DFT results

Mn2Sr5Na4Te9 [I4/mmm, #139] / r2SCAN / volume: 33.5 Å³ per atom
Co3Al2Si [P-3m1] / r2SCAN / volume: 11.0 Å³ per atom
Be2Ni7Sc2Ca [R-3m, #166] / r2SCAN / volume: 12.8 Å³ per atom
HfCuGe [P-62m] / r2SCAN / volume: 15.8 Å³ per atom
SnCoLi4O6 [C2, #5] / r²SCAN+U / volume: 9.0 Å³ per atom
Cu2SeO4 [I-42d, #122], spin polarization neglected / r2SCAN / volume: 20.2 Å³ per atom
Sr3Au [R-3] / r2SCAN / volume: 46.4 Å³ per atom
NaBa4Bi3O11 [I4mm] / r2SCAN / volume: 16.7 Å³ per atom
TaTl4S4Br [I-4, #82] / rev-vdW-DF2 / volume: 32.0 Å³ per atom
TaMnCo2B6 [Amm2], no spin / r2SCAN / volume: 8.1 Å³ per atom
Zn2SrSb2 [P-3m1, #164] / r2SCAN / volume: 27.2 Å³ per atom [observed: volume 27.06 Å³/atom (diffraction)]
Zr3O [Cmc21, #36] / r2SCAN / volume: 18.0 Å³ per atom [observed: Zr3O (R-3c): volume 17.83 Å³/atom (diffraction)]
TaLaON2 [Pna21, #33] / PBE / volume: 13.5 Å³ per atom
BeCaSiO4 [I-4, #82] / PBE / volume: 11.8 Å³ per atom
Eu3IBrF4 [I4mm, #107] / r²SCAN+rVV10 / volume: 20.9 Å³ per atom
D024 Pt3Hf / PBE / volume: 16.4 Å³ per atom [observed: volume 15.83 Å³/atom (diffraction)]